Computed values

Calculations on D023 HfAl3 with vdW-DF3-opt2 yield an a of 3.981 Å and a c of 17.119 Å. As measured, HfAl3 (I4/mmm) has a = 3.98 Å (ZrAl3 type (DO23), slightly Al-rich).
Calculations on rhombohedral NaInO2 (sodium indium oxide) (R-3m, rhombohedral) with optB88-vdW yield an a of 3.268 Å and a c of 16.381 Å. In experiments on NaInO2 (R-3m), a = 3.235 Å (rhombohedral delafossite, hexagonal setting).